Computed values

DFT (LDA) gives ordered TiGa0.5Al0.5 in Cmmm, no. 65 an E_form of -0.50 eV atom⁻¹.
PET-OMat-S (machine-learned potential) gives RuPd2NiSi2 in P3m1 an elastic tensor component C11 of 210.9 GPa, an elastic tensor component C12 of 282.9 GPa, an elastic tensor component C13 of 125.8 GPa, an elastic tensor component C33 of 104.4 GPa and an elastic tensor component C44 of 28.54 GPa.
As measured, unstrained ZnSe (zinc blende, F-43m) has a highest zone-centre phonon of 205 cm⁻¹ (powder, 300 K, Raman scattering). DFT-PBEsol gives wurtzite ZnSe in P6_3mc, no. 186 ((0001)-plane biaxial strain: +1.5%) (remark: without LO-TO splitting) a highest-frequency Γ mode without LO–TO splitting of 212 1/cm.
PBE+D3(BJ) gives ordered W0.75Mo0.25S0.5Se1.5 in P3m1, no. 156 (+2.4% axial strain in the [11-20] direction) a unit cell dimension a of 3.252 Å, a lattice constant c of 25.10 Å, a ρ of 8.444 g/cc, an average nearest-neighbor distance of 2.485 Å, a shortest Mo–X distance (X in the first shell) of 2.513 Å and a first-shell Mo bond distance (max.) of 2.532 Å.
Measurements on ZnSnO3 (R-3) find a band gap of 3.7 eV (powder, optical absorption). HSE06@PBE predicts that ilmenite-type ZnSnO3 in R-3, no. 148 has a calculated E_gap of 2.97 eV.
DFT-PBE predicts that Ca3Co3In in Pm, no. 6 has a cell volume per atom of 21.7 Å³/atom.
DFT-PBEsol predicts that ScWSiGe in Pmc2_1, no. 26 has a ρ of 8.626 g/cc, an average nearest-neighbor distance of 2.575 Å, a unit cell dimension a of 4.066 Å, a b lattice parameter of 4.967 Å, a lattice constant c of 6.282 Å and a mean bond length between the W site and its 7 nearest neighbours of 2.662 Å.
DFT-PBEsol predicts that Sc3GaH12 in R-3m, no. 166 (remark: without LO-TO splitting) has a highest-frequency Γ mode without LO–TO splitting of 1817 1/cm.
DFT-PBE predicts that Na2HgI4 in I-4, no. 82 (remark: doubtful) has a directional harmonic mean hole mass ⟨1/m_h*⟩⁻¹ of 1.137 m₀.
PET-OMat-S (machine-learned potential) predicts that Y3Al4N7 in C2/m, no. 12 has a G_H of 95.53 GPa, a Hill-averaged Young's modulus of 236.8 GPa, a Poisson's ratio (Hill) of 0.239, a polycrystalline longitudinal elastic wave velocity v_l of 7.583 km/s, a S-wave velocity of the polycrystalline material of 4.440 km/s and an elastic-constant Debye temperature T_D of 648.0 K.
Measurements on KBiS2 (alloy, Fm-3m) find a band gap of 1.23 eV (diffuse reflectance). HSE06@PBE gives α-NaFeO2-type KBiS2 a calculated lowest direct band-gap energy E_dir of 2.433 eV.
PBEsol+D3(BJ) gives ordered AlSe0.5S0.5 in P-6m2, no. 187 ((0001)-plane biaxial strain: +3%) a directional harmonic mean hole mass ⟨1/m_h*⟩⁻¹ of 0.399 m₀, a ΔE vs. the undeformed cell of 14.43 meV/atom and an average in-plane normal stress (+ tensile, − compressive) of 3.470 GPa.
DFT-PBEsol gives Ge2SnTiO6 in P4/mmm, no. 123 a ρ of 5.602 g/cc, an average nearest-neighbor distance of 2.086 Å, a unit cell dimension a of 3.933 Å, a lattice constant c of 7.814 Å and a mean bond length between the Ge site and its 12 nearest neighbours of 2.776 Å.
Experimentally, CuBr (F-43m) has a formation enthalpy of -104 kJ/mol (298 K). PBE+D3(BJ) gives CuBr in P63/mmc an E_form of -0.29 eV atom⁻¹.
DFT-PBEsol predicts that Pb3Sn2TiO9 in Pm, no. 6 ((001)-plane biaxial strain: -0.8%) has a unit cell dimension a of 4.085 Å, a b lattice parameter of 3.997 Å, a lattice constant c of 12.19 Å, a ρ of 8.772 g/cc, an average nearest-neighbor distance of 2.058 Å and a shortest Pb–X distance (X in the first shell) of 2.364 Å.
DFT-PBEsol gives PbVCSn in P3m1, no. 156 a cell volume per atom of 20.6 Å³/atom.
hybrid DFT (HSE06) gives cubic perovskite CsCdF3 in Pm-3m, no. 221 ((001)-plane biaxial strain: -2.4%) a calculated E_gap of 5.38 eV.
DFT (r2SCAN) predicts that Cu2Cd5 in P6_3/mmc, no. 194 (+1.5% axial strain in the [0001] direction) has a density of states N(E) averaged over approximately E_F ± 0.4 eV of 0.247 states/eV per atom.
MACE-MPA-0 (machine-learned potential) gives CaF2-type CoSi2 (+1.5% axial strain in the [110] direction) (remark: without LO-TO splitting) a highest-frequency Γ mode without LO–TO splitting of 324 1/cm.
DFT (LDA) predicts that ordered Mg0.2Zn0.8S0.8Se0.2 in R3m, no. 160 (-0.75% axial strain in the [1-100] direction) has a unit cell dimension a of 3.806 Å, a lattice constant c of 47.16 Å, a ρ of 4.130 g/cc, an average nearest-neighbor distance of 2.318 Å, a shortest Zn–X distance (X in the first shell) of 2.294 Å and a first-shell Zn bond distance (max.) of 2.410 Å.
hybrid DFT (HSE06) predicts that a two-dimensional structure of AlI3 (biaxially strained in plane by +2%) has a VBM depth below vacuum of 7.01 eV.
DFT-PBEsol predicts that Nb2VN3 in P-6m2, no. 187 (under 8 GPa) has a calculated E_gap of 0.00 eV.
DFT-PBE predicts that a two-dimensional structure of Hf2ZrS2Se4 (biaxially strained in plane by +2%) has a calculated lowest direct band-gap energy E_dir of 0.911 eV.
DFT (r2SCAN) gives Cr3P in I-4, no. 82 ((001)-plane biaxial strain: +0.5%) (remark: doubtful) a calculated E_gap of 0.00 eV.
r²SCAN+rVV10 predicts that GeSc2SeTe3 in Imm2, no. 44 (remark: doubtful: it includes the strain energy of another functional's geometry) has an E_form of -1.02 eV atom⁻¹.
DFT-PBEsol predicts that Ga3PAs2 in P6_3mc, no. 186 has an effective mass of electrons of 0.15 m₀.
DFT-PBEsol gives Mn2PBr in R-3m, no. 166 (remark: not the ground state) a cell volume per atom of 16.3 Å³/atom.
DFT-PBEsol gives LiAg2Cd in Fm-3m, no. 225 (lattice parameters set to ScAg2Cd values) an average nearest-neighbor distance of 2.879 Å and a mean bond length between the Li site and its 8 nearest neighbours of 2.879 Å.
HSE06@PBE gives CsBa2Br5 in I4/mcm, no. 140 a calculated E_gap of 5.55 eV.
DFT-PBEsol gives TaP in P-6m2 a cell volume per atom of 15.5 Å³/atom.
DFT (LDA) gives PdNiSi2 in Pmn2_1, no. 31 a cell volume per atom of 13.0 Å³/atom.
In experiments on ZnGa2Se4 (I-4), the density is 5.21 g/cm³ (defect chalcopyrite, structure uncertain) and a = 5.496, c = 10.99 Å (defect chalcopyrite, 298 K, structure uncertain). DFT-PBEsol predicts that defect chalcopyrite ZnGa2Se4 in I-4 has a ρ of 5.252 g/cc, an average nearest-neighbor distance of 2.427 Å, a unit cell dimension a of 5.505 Å, a lattice constant c of 10.87 Å and a mean bond length between the Zn site and its 4 nearest neighbours of 2.453 Å.